BaGeF (R-3m, #166) by PET-MAD-S 1.6 (machine-learned potential) => volume 23.8 Å³ per atom
Lu-Pd-Al compound LuPdAl (Pnma, #62), -3% uniaxial deformation along [001] by HSE06 => volume 19.0 Å³ per atom
Ag2O3 (Fdd2), +1% biaxial strain in the (100) plane by PBEsol => volume 12.5 Å³ per atom [lab value: unstrained Ag2O3 (Fdd2): volume 12.36 Å³/atom (diffraction)]
Cu-Ag-In compound Cu3Ag6In2 (C2/m, #12) by PBEsol => volume 16.0 Å³ per atom